DFT results

When SiGe3 (Cm) is calculated with PBE+SOC (remark: doubtful: it includes the strain energy of another functional's geometry), the ΔEf is 0.02 eV/atom.

When spinel trizirconium tetranitride is calculated with HSE06@PBE, the calculated Eg^dir is 1.900 eV. Measurements on Zr3N4 (cubic Th3P4 type, I-43d) find a band gap of 1.6 eV (direct; spectroscopy combined with theory, soft X-ray spectroscopy).

We ran MACE-MPA-0 (machine-learned potential) on Ru2GeSi (P21, #4) (remark: without LO-TO splitting) and found that its ω_max(Γ) is 409 1/cm.

We ran DFT-PBEsol on RuNi3Si8 (Cmmm, #65) (+0.5% isotropic strain within the (001) plane) and found that its density of states within about 0.4 eV of the Fermi energy is 0.241 states/eV per atom, its strain energy per atom is 0.556 meV/atom and its mean in-plane stress σ∥ (positive = tensile) is 1.325 GPa.

We ran DFT-PBE on Pb2MgSe3 (P-3m1) and found that its ΔEf is -0.76 eV/atom.

When Ni4SiGe3 (Cm) (-1.6% uniaxial strain along [100]) is calculated with PET-OMat-S (machine-learned potential), the strain energy per atom is 1.476 meV/atom and the applied uniaxial stress (σ > 0 for tension) is -2.181 GPa.

When Sc2InN3 (I4/mmm) is calculated with DFT-PBE, the calculated E_gap is 0.49 eV.

We ran DFT-PBE on MgSnN2 (R3m) (on the lattice of MgGeN2) (remark: without LO-TO splitting) and found that its ω_max(Γ) is 745 1/cm.

When Sn3S2Se (Immm, #71) is calculated with DFT-PBEsol, the unit cell dimension a is 4.105 Å, the lattice parameter b is 5.814 Å, the c lattice constant is 12.30 Å, the mass density is 5.646 g/cm^3, the avg. NN distance rNN is 2.873 Å and the minimum first-shell coordination distance d_min of S is 2.862 Å.

We ran DFT-PBE on platinum and found that its mean atomic volume is 15.6 Å³ per atom. Measurements on Pt (Fm-3m) find a volume of 15.09 Å³/atom (diffraction).

We ran HSE06@PBE on a two-dimensional structure of zinc aluminum selenide (in the unit cell of ZnAl2S4) and found that its valence band maximum below the vacuum level is 4.72 eV.

We ran PBE+U on KFeMo2O8 (P-3m1, #164) and found that its unit cell dimension a is 5.748 Å and its c lattice constant is 7.326 Å.